Formula; Space group; System; Functional; Remark; Result; lab value
tetragonal CaTl2GeSe4; I-42m, #121; -; DFT-r2SCAN; -; harmonic average of the effective mass of holes over crystal directions 0.524 m_e; -
trigonal LaAlGe2; P-3m1, #164; -; DFT-HSE06; without LO-TO splitting; top zone-centre optical mode 287 cm⁻¹; -
monoclinic SnPbGe3Si3; Pm, #6; biaxial ε∥ = -1%, (001) plane; DFT-HSE06; -; "strain energy per atom 2.442 meV atom⁻¹; mean in-plane normal stress in the tension-positive convention -1.585 GPa"; -
orthorhombic In4AlAs2P3; Imm2, #44; -; DFT-r2SCAN; -; average volume per atom 25.6 Å3/atom; -
trigonal Mn2PtNi9; P-3m1, #164; -; PBEsol+DMFT; -; calculated band gap Eg 0.00 eV; -
monoclinic Sr2SnPbSi; Pm, #6; (010) biaxial strain, ε∥ = +2.4%, ε⊥ = 0; optB88-vdW; -; "D(E) averaged from about 0.2 eV below to about 0.2 eV above EF 0.524 states/eV per atom; strain energy per atom 9.268 meV atom⁻¹; mean in-plane normal stress in the tension-positive convention 1.728 GPa"; -
InAl4N5; I-4; -; DFT-HSE06; -; calculated band gap Eg 4.13 eV; Al0.8In0.2N (alloy, P63mc): band gap = 4.24 eV (film, along c, 300 K, spectroscopic ellipsometry)
HfNbRuN3; P312; -; DFT-PBEsol; -; average volume per atom 10.6 Å3/atom; -
trigonal germanium monosulfide; P3m1, #156; -; SCAN+rVV10; -; average volume per atom 23.6 Å3/atom; GeS (Pnma): volume = 20.48 Å³/atom (diffraction)
rhombohedral molybdenum disulphide; -; -; GFN1-xTB (tight binding); doubtful: it relaxed to a cell whose proportions differ from the given one's by over 8%; average volume per atom 17.8 Å3/atom; volume = 17.73 Å³/atom (diffraction)
ZrN; P-62m; -; DFT (LDA); -; formation enthalpy -1.83 eV atom⁻¹; ZrN (Fm-3m): formation enthalpy = -368.4 kJ/mol (298 K)
Cs2Na2SeTe; P4mm; -; DFT-PBEsol; -; "lowest zone-centre optic mode frequency (negative when imaginary) 44.25 cm⁻¹; average electronic part of the relative permittivity 4.380; orientation-averaged phonon thermal conductivity at 300 K 0.820 W m-1 K-1; phonon thermal conductivity perpendicular to the c-axis at 300 K 0.934 W m-1 K-1; lattice contribution to the c-axis thermal conductivity at 300 K 0.591 W m-1 K-1; average κL at 300 K (isotopically pure) 0.821 W m-1 K-1"; -
tetragonal barium metatantalate; P4/mmm, #123; -; HSE06+BSE; -; BSE refractive index at 589 nm 2.347; -
rhombohedral La2YAlO6; R-3, #148; -; DFT-PBEsol; -; "lowest zone-centre optic mode frequency (negative when imaginary) 80.35 cm⁻¹; average electronic part of the relative permittivity 4.783; orientation-averaged phonon thermal conductivity at 300 K 1.930 W m-1 K-1; phonon thermal conductivity perpendicular to the c-axis at 300 K 2.042 W m-1 K-1; lattice contribution to the c-axis thermal conductivity at 300 K 1.706 W m-1 K-1; average κL at 300 K (isotopically pure) 1.930 W m-1 K-1"; -
hexagonal SrCd2Ag3; P6/mmm, #191; -; DFT-PBEsol; -; average volume per atom 22.1 Å3/atom; -
orthorhombic Au3NbSe2Te2; Cmm2, #35; -; DFT-r2SCAN; -; harmonic average of the effective mass of holes over crystal directions 0.333 m_e; -